First-principles data

NbIBr$_2$Cl (space group #12), (10$\bar{1}$)-oriented surface
functional: r²SCAN+rVV10
surface energy: 0.1 J/m2

double perovskite La$_2$FeCrO$_6$ (space group #14)
functional: r²SCAN+U
largest atomic moment: 3.97 μB
magnetisation: 0.19 T
lead of parallel spins over the best other order: -24 meV per magnetic atom

SnTe$_2$ (space group #164), (01$\bar{1}$2)-oriented surface
functional: r2SCAN
surface energy: 0.2 J/m2

ternary skutterudite Ge3Ir2S3 (space group R-3)
functional: r²SCAN+rVV10
volume: 18 Å³/atom

Mn2CrSbO6 (space group P21/c)
functional: r²SCAN+U
largest atomic moment: 4.21 μB
magnetisation: 0.00 T
lead of parallel spins over the best other order: -20 meV per magnetic atom
measured: ordered moment = 4.8 μB (for Mn, 2 K, neutron powder diffraction)

natroxalate (Na$_2$C$_2$O$_4$)
functional: r2SCAN
formation energy: -1.6 eV/atom
measured: formation enthalpy = -1318 kJ/mol (298 K)

CuHgMn2O6 (space group C2/m)
functional: r²SCAN+U
density: 6.04 g/cm³
energy above competing phases: 12 meV/atom

Bi$_2$Sb$_2$Te$_3$Se$_3$ (space group #160), temperature: 600, bands: hse06, doping: 19
functional: Boltzmann transport in two models of scattering (r²SCAN's bands fitted to HSE06's, with spin-orbit coupling)
two-signed Seebeck coefficient at 600 K: 0.0 μV/K